Calculations on Na2V3Cl8 (R-3m) with SevenNet-0 (machine-learned potential) (remark: not the ground state; without LO-TO splitting) yield a highest zone-center phonon of 255 cm-1.

In the lab, InN (F-43m) shows a highest zone-centre phonon of 457 cm⁻¹ (film, Raman scattering). With LAK, we obtain for indium mononitride (remark: without LO-TO splitting) a highest zone-center phonon of 565 cm-1.

With SevenNet-l3i5 (machine-learned potential), we obtain for rock-salt LaAs (Fm-3m) (+4.5% biaxial strain in the (001) plane, other dimensions held) (remark: without LO-TO splitting) a highest zone-center phonon of 97 cm-1.

With EAM (force field), we obtain for Co2AlNi (P-6m2) (remark: doubtful: it relaxed to a cell whose proportions differ from the given one's by over 8%; without LO-TO splitting) a highest zone-center phonon of 316 cm-1.

With PET-OMat-S (machine-learned potential), we obtain for PbBi (Fm-3m) (remark: without LO-TO splitting) a highest zone-center phonon of 59 cm-1.

With LDA, we obtain for SnGeS2 (Pmn21) (remark: without LO-TO splitting) a highest zone-center phonon of 303 cm-1.

Experimentally, unstrained SiO2 (P3221) has a highest zone-centre phonon of 1157 cm⁻¹ (1.5 K, infrared reflectivity fit). With PBE, we obtain for α-quartz SiO2 (P3221) (+2% uniaxial strain along [1-100]) (remark: without LO-TO splitting) a highest zone-center phonon of 1133 cm-1.

Calculations on Ge3Si (C2/m) with PBEsol (remark: without LO-TO splitting) yield a highest zone-center phonon of 458 cm-1.

In experiments on S (Fddd) at ambient pressure, the highest zone-centre phonon is 477 cm⁻¹ (the highest of the modes with A_g symmetry, below 20 K, by vibrational spectroscopy). With PBE+D3(BJ), we obtain for elemental sulfur (P3221) (pressurized to 4.5 GPa) (remark: without LO-TO splitting) a highest zone-center phonon of 424 cm-1.

Calculations on BaSnTi2O6 (P4/mmm) with SevenNet-l3i5 (machine-learned potential) (remark: without LO-TO splitting) yield a highest zone-center phonon of 658 cm-1.

With PBE, we obtain for YSeH (P-6m2) (+0.5% (0001) biaxial strain) (remark: without LO-TO splitting) a highest zone-center phonon of 1029 cm-1.

With PET-MAD-S 1.6 (machine-learned potential), we obtain for SnSiGe2O8 (P2/m) (sheared by +2.25% between the [001] and [010] axes) (remark: without LO-TO splitting) a highest zone-center phonon of 873 cm-1.